Compound  Symmetry  Case  Functional  Result  measured
alpha-calcium zinc phosphate  -  -  r²SCAN  formation energy from the elements -2.49 eV per atom  -
rhombohedral HfNF  R-3m, rhombohedral  -  HSE  calculated Eg^dir 3.64 eV; calculated energy gap including spin-orbit interaction 3.63 eV; density 10.12 g/cm3; energy relative to competing phases 62 meV atom⁻¹  -
rhombohedral NbSr3NaO6  R-3c, rhombohedral  -  r2SCAN+rVV10  density 4.99 g/cm3; energy relative to competing phases -39 meV atom⁻¹; atomization energy per atom 5.84 eV per atom  -
LaRh2Sb2  P4/nmm  neutral Sb vacancy, Sb-rich  r²SCAN  E_form 1.83 eV  -
orthorhombic Fe4YGe2(120) surface  Pnnm, orthorhombic  -  r²SCAN  surface energy per unit area 1.68 J m⁻²  -
monoclinic Ba2GeTe2S2  P2_1/m, monoclinic  -  HSE  calculated Eg^dir 1.78 eV; calculated energy gap including spin-orbit interaction 1.49 eV  -
monoclinic ScLi3Cl6  C2, monoclinic  -  PBE0  DFT-PBE0 energy gap Eg 6.30 eV  -
Ca2Rh12Sn7  P-6  -  r²SCAN  current spin polarization P (majority minus minority) 0.00 %; minimum plasma energy ħω_p over all directions 1.63 eV; max. eigenvalue of the ωp tensor 2.04 eV; resistivity scaling figure of merit ρ0 × λ 33.4 10⁻¹⁶ Ω m²; resistivity × electron MFP, best axis 24.0 10⁻¹⁶ Ω m²; (ρλ)_max (worst axis) 41.5 10⁻¹⁶ Ω m²  -
monoclinic Ag2GeS3  Cc, monoclinic  -  r2SCAN+rVV10  G-modulus 17 GPa; Young's modulus 45 GPa  -
tetragonal NiZnGeO4  P4_122, tetragonal  -  r2SCAN+U  maximum magnetic moment on an individual atom 1.70 μB  -
orthorhombic RuNiSc(001) surface  Imma, orthorhombic  spin-unpolarized  r²SCAN  surface energy per unit area 2.14 J m⁻²  -
monoclinic La6As5Te(131) surface  C2/m, monoclinic  -  GGA-PBEsol  surface energy per unit area 0.63 J m⁻²  -
rhombohedral Bi3Te4  R-3m, rhombohedral  -  optB86b-vdW  density 7.86 g/cm3; energy relative to competing phases 50 meV atom⁻¹; D(EF) 0.49 per eV per atom  -
Cu8Mg16PtIn7Se32  P1  -  r2SCAN+rVV10  net magnetization 0.00 μB per atom  -
cubic Co7Fe  Fm-3m, cubic  dilute Ga impurity  r²SCAN  Ga solution enthalpy -0.38 eV; dissolution energy of gallium at saturation 0.24 eV; relaxation volume of the Ga solute 1.5 Å³  -
orthorhombic Dy2AsS  Pmmn, orthorhombic  -  r2SCAN+rVV10  formation energy from the elements -2.12 eV per atom  -
hexagonal Y3SiN2(10-10) surface  P6_3/mmc, hexagonal  -  DFT-LDA  E_vac − EF 2.86 eV  -
Ca3AgAl3Ge2  P-62m  -  r2SCAN+rVV10  average volume per atom 23.1 A^3/atom  -
tetragonal ZnMgS2  P-4m2, tetragonal  -  r2SCAN+rVV10  average volume per atom 20.9 A^3/atom  -
Ho2O3  P-3m1  -  r²SCAN  average volume per atom 13.2 A^3/atom  Ho2O3 (Ia-3): volume = 14.80 Å³/atom (diffraction)
trigonal AlBiTeO6  P-31c, trigonal  -  HSE  formation energy from the elements -1.68 eV per atom  -
monoclinic Ga3InO6  Cm, monoclinic  -  HSE  calculated Eg^dir 3.61 eV; calculated energy gap including spin-orbit interaction 3.35 eV  (In0.25Ga0.75)2O3 (alloy): band gap = 4.55 eV (PLD film); In0.5Ga1.5O3 (alloy, monoclinic beta-Ga2O3 type (dominant), C2/m): band gap = 4.55 eV (film)
monoclinic IrNiGe2(011) surface  P2_1/m, monoclinic  spin-unpolarized  r²SCAN  E_vac − EF 4.65 eV  -
monoclinic Nb15SrN20  Cm, monoclinic  -  r²SCAN  calculated band gap 0.00 eV  -